* PdZrF6 (R-3), neutral Pd vacancy, 32-atom cell: DFT (PBEsol) N(E) within ~0.4 eV of EF 0.380 states/eV per atom
* (1 1 0)-oriented Co4Zn surface (I4/m), film 11.8 angstroms in thickness: EV93 workfunction 3.76 eV
* CrTi2MoN4 (P3m1): MACE-MPA-0 (machine-learned potential) bulk modulus 329 GPa
* SrSeO4 (Cmcm): hybrid DFT (HSE06) V/N 16.0 Å3/atom; vs measured: SrSeO4 (P21/c): volume 14.52 Å³/atom (diffraction)